Mg2ZnC3N6 [#12], at 16 GPa by HSE06 hybrid DFT => lattice parameter along the a axis 5.318 angstrom, length of lattice vector b 9.320 angstrom, lattice constant c 4.651 angstrom, crystallographic density D_x 3.460 g/cm³, mean nearest-neighbour distance 1.427 angstrom
SrGeSO6 [#149] by r²SCAN+rVV10 => cell volume per atom 11.6 Å³/atom
Mg2Hg4Se5Te [#156] by r2SCAN meta-GGA => E_form -0.61 eV atom⁻¹
AgAlSe2 [#166] by DFT (PBEsol) => cell volume per atom 22.7 Å³/atom [measured: AgAlSe2 (I-42d): volume 23.83 Å³/atom (diffraction)]
CsRbBr2F2 [#107], at 1 GPa by DFT (PBEsol) => ε_s 8.5
MoWB [#63] by r2SCAN meta-GGA => crystallographic density D_x 13.17 g/cm³, mean nearest-neighbour distance 2.221 angstrom, lattice parameter along the a axis 3.168 angstrom, length of lattice vector b 14.74 angstrom, lattice constant c 3.137 angstrom, average distance from the Mo site to its 6 nearest neighbors 2.345 angstrom
SrPdAg4 [#187], biaxially strained by -1% in the (10-10) plane by PET-OMAD-S (machine-learned potential) => energy difference ΔE with respect to the unstrained lattice 1.881 meV/atom, mean in-plane stress (negative in compression) -1.518 GPa
IrAl3 [#13] by DFT (PBEsol) => electron-phonon resistivity at 300 K 20.5 micro-ohm cm
MgHg3ZnTe5 [#160], under uniaxial strain of +2.4% in the [11-20] direction by vdW-DF3-opt1 (remark: doubtful: the gap is so narrow that the bands may be crossed or inverted) => theoretical minimum direct band gap 0.067 eV
Cs2PbF6 [#164], at 3 GPa by r2SCAN meta-GGA => ε_s 5.8
Cs3Br2I [#164] by HSEsol => theoretical band-gap energy 4.74 eV
LuHBr2 [P63/mmc] by rVV10 => electron band mass 0.75 m₀
LaSn2Sb [P4/mmm] by DFT (PBEsol) => second-order elastic constant C33 81.09 GPa, second-order elastic constant C44 27.72 GPa, ν_VRH 0.316, v_L (polycrystal) 3.568 km/s, v_t (polycrystal) 1.852 km/s, elastic Debye temperature θ_D 206.4 K
CuAu3In8 [#221] by r2SCAN meta-GGA (remark: doubtful) => mixing energy relative to AuIn2 and CuIn2 in the Fm-3m structure -4.469 meV/atom
Sn4AsIBr4 [#8] by HSE06 hybrid DFT => crystallographic density D_x 4.604 g/cm³, mean nearest-neighbour distance 2.946 angstrom, lattice parameter along the a axis 19.40 angstrom, length of lattice vector b 4.338 angstrom, lattice constant c 8.812 angstrom, β (conventional cell) 104.3 deg
RhNiSb [#129] by r2SCAN meta-GGA => ρλ figure of merit for c-axis transport 39.93 10⁻¹⁶ Ω m²
CuInSe2 [#160], constrained to the CuInS2 lattice by DFT (PBEsol) => mean nearest-neighbour distance 2.344 angstrom, average distance from the Se site to its 4 nearest neighbors 2.417 angstrom
Zr2RhGe [P21/m] by SevenNet-0 (machine-learned potential) => Hill-averaged shear modulus G_H 26.59 GPa, isotropic Young's modulus in the Voigt–Reuss–Hill (VRH) scheme 74.91 GPa, ν_VRH 0.408, v_L (polycrystal) 4.692 km/s, v_t (polycrystal) 1.845 km/s, elastic Debye temperature θ_D 233.2 K
AgTeO [#1] by DFT (PBEsol) => lattice parameter along the a axis 4.197 angstrom, length of lattice vector b 4.602 angstrom, lattice constant c 6.451 angstrom, crystallographic density D_x 7.192 g/cm³, mean nearest-neighbour distance 2.183 angstrom, smallest first-neighbour distance of oxygen 1.895 angstrom
Na2ZnO2 [#72] by DFT (PBEsol) => electron band mass 0.29 m₀
MgSnO3 [#161] by DFT-LDA => theoretical minimum direct band gap 2.611 eV
Ca3Bi2 [#164] by DFT (PBEsol) (remark: without LO-TO splitting) => ω_max(Γ) 173 1/cm
Li4NiZn3 [#123], constrained to the Mg4NiZn3 lattice by BEEF-vdW => density of states within about 0.2 eV of the Fermi energy 0.474 states/eV per atom
SrV2O6 [#12], at 4 GPa by HSE06 hybrid DFT => theoretical band-gap energy 3.83 eV